DFT results

YSiGe (space group P6/mmm), 4 + 4 superlattice | r²SCAN+D3(BJ)+SOC | formation energy from the elements -0.6 eV atom⁻¹
MgIrRuCoC (space group Pmmm), 3 + 3 superlattice | hybrid DFT (HSE06) | calculated band gap 0.0 eV
TiRh4ZnCdAl (space group P4mm), 2 + 2 superlattice | DFT (PBEsol) | calculated band gap 0.0 eV
CsKTl2Pb2 (space group P4mm) | DFT (r2SCAN) | formation energy from the elements -0.2 eV atom⁻¹
KInSb (space group C2/m) | sX-LDA | calculated band gap 0.3 eV
CuHg2BSe2S2 (space group P-4), 2 + 2 superlattice | MACE-MPA-0+D3(BJ) (machine-learned potential) | Hill-averaged shear modulus G_H 17.60 GPa | modulus of elasticity (Hill average) 48.69 GPa | isotropic Poisson ratio (VRH) 0.383 | longitudinal sound velocity v_l (polycrystalline) 3.637 km/s | speed of sound (shear waves, polycrystal) 1.583 km/s | Debye characteristic temperature from elastic data 194.1 K
ZrTiGe2O8 (space group P2/c), 2 + 2 superlattice | DFT (r2SCAN) | hole effective mass (harmonic mean over directions) 1.741 m₀
ordered Ti3Te0.5S0.5 (space group Amm2), 1 + 1 superlattice | DFT (LDA) (remark: doubtful: it includes the strain energy of another functional's geometry) | formation energy from the elements -0.6 eV atom⁻¹
SrAuBi (space group P63mc) | DFT (PBEsol) | mean atomic volume 29 Å3/atom [experiment: SrAuBi (P63/mmc): volume = 28.80 Å³/atom (diffraction)]
NbPd3 (space group Pmmn) | hybrid DFT (HSE06) | calculated band gap 0.0 eV
Co4Ag2AlSn (space group P4/mmm), 1 + 1 superlattice | DFT (PBEsol) | incompressibility 160 GPa
AgInSeS (space group Pc), 2 + 2 superlattice | AM05 | mean density of states in a window of roughly ±0.4 eV centred on E_F 0.174 states/eV per atom
ZrTl3Cd3 (space group R3m), 2 + 2 superlattice | PET-MAD-S 1.6 (machine-learned potential) | mean atomic volume 25 Å3/atom
Pt2NiGa (space group I4/mmm) | rMGGAC | mean density of states in a window of roughly ±0.4 eV centred on E_F 0.693 states/eV per atom | DOS spin polarization near E_F -56.39 % | largest on-site spin moment 0.695 μB
TiPtNiCd (space group I-4m2) | DFT (PBEsol) | unit-cell edge length a 3.975 Å | lattice parameter c 7.455 Å | ρ_calc 11.68 g/cc | mean distance to the closest neighbouring atom 2.724 Å | average distance from Ti to its 12 nearest neighbors 2.753 Å
In3GaTeSeS2 (space group Pm), 1 + 1 superlattice | DFT (r2SCAN) | calculated band gap 1.1 eV